DFT results

Formula & Symmetry & Case & Method & Result & measured \\
\hline
Zn$_{4}$MgSeTe$_{4}$ & Imm2 & uniaxially strained by +2.4% along [001] & r²SCAN & a-axis lattice constant 4.272 Å; b-axis length 4.274 Å; c-axis length 31.23 Å; ρ$_{calc}$ 5.098 g cm⁻³; mean nearest-neighbour distance 2.623 Å; shortest Zn nearest-neighbour distance 2.523 Å & - \\
PdIn & Pm-3m & - & r²SCAN & a-axis lattice constant 3.272 Å; ρ$_{calc}$ 10.49 g cm⁻³; mean nearest-neighbour distance 2.833 Å; mean Pd–neighbor distance (8 nearest neighbors) 2.833 Å & a = 3.22 Å (CsCl type) \\
Hf$_{2}$Ge & I4/mcm & uniaxially strained by -1% along [110] & r²SCAN & a-axis lattice constant 6.584 Å; c-axis length 5.286 Å; ρ$_{calc}$ 12.45 g cm⁻³; mean nearest-neighbour distance 2.760 Å; shortest Hf nearest-neighbour distance 2.810 Å; maximum first-shell bond length around hafnium 3.545 Å & unstrained Hf2Ge (CuAl2 type, I4/mcm): a = 6.574, c = 5.361 Å \\
Pb2CdSn2S5 & R-3m & -1.5% biaxial strain in the (0001) plane & r²SCAN & a-axis lattice constant 4.052 Å; c-axis length 50.96 Å; ρ$_{calc}$ 6.356 g cm⁻³; mean nearest-neighbour distance 2.870 Å; shortest Sn nearest-neighbour distance 2.883 Å; maximum first-shell bond length around tin 2.899 Å & - \\
CaRuO4 & I41/a & +1% biaxial strain in the (001) plane & HSE06 & a-axis lattice constant 5.257 Å; c-axis length 11.48 Å; ρ$_{calc}$ 4.293 g cm⁻³; mean nearest-neighbour distance 1.880 Å; shortest O nearest-neighbour distance 1.761 Å; maximum first-shell bond length around oxygen 1.761 Å & - \\
MoHfGe & Pnma & uniaxially strained by +0.5% along [010] & r²SCAN & a-axis lattice constant 6.963 Å; b-axis length 3.549 Å; c-axis length 8.305 Å; ρ$_{calc}$ 11.23 g cm⁻³; mean nearest-neighbour distance 2.627 Å; shortest Hf nearest-neighbour distance 2.755 Å & - \\
LaCN$_{2}$F & Cmcm & - & r²SCAN & a-axis lattice constant 3.869 Å; b-axis length 8.732 Å; c-axis length 7.831 Å; ρ$_{calc}$ 4.968 g cm⁻³; mean nearest-neighbour distance 1.766 Å & - \\
HgLaKBr$_{6}$ & P312 & at 1 GPa & HSE06 & a-axis lattice constant 7.371 Å; c-axis length 6.923 Å; ρ$_{calc}$ 4.374 g cm⁻³; mean nearest-neighbour distance 2.877 Å; average of the 6 shortest interatomic distances from the K site 3.246 Å & - \\
PdHf$_{8}$ & I4/mmm & at 3 GPa & r²SCAN & a-axis lattice constant 10.64 Å; c-axis length 3.258 Å; ρ$_{calc}$ 13.81 g cm⁻³; mean nearest-neighbour distance 2.946 Å; average of the 14 shortest interatomic distances from the Hf site 3.194 Å & - \\
Al2SbAs & P4/mmm & -1.2% uniaxial strain along [110] & r²SCAN & a-axis lattice constant 3.896 Å; c-axis length 5.503 Å; ρ$_{calc}$ 4.982 g cm⁻³; mean nearest-neighbour distance 2.734 Å; shortest Al nearest-neighbour distance 2.734 Å; maximum first-shell bond length around aluminum 2.776 Å & - \\
bixbyite In$_{2}$O$_{3}$ & Ia$\bar{3}$ & - & r²SCAN & a-axis lattice constant 10.16 Å; ρ$_{calc}$ 7.038 g cm⁻³; mean nearest-neighbour distance 2.141 Å & a = 10.09 Å (powder, X-ray diffraction), density 7.179 g/cm³ (D5_3) \\
SmKSe$_{2}$ & R$\bar{3}$m & at 1.5 GPa & GGA-PBEsol & a-axis lattice constant 4.217 Å; c-axis length 22.11 Å; ρ$_{calc}$ 5.084 g cm⁻³; mean nearest-neighbour distance 2.974 Å; shortest Sm nearest-neighbour distance 2.887 Å; maximum first-shell bond length around samarium 2.887 Å & - \\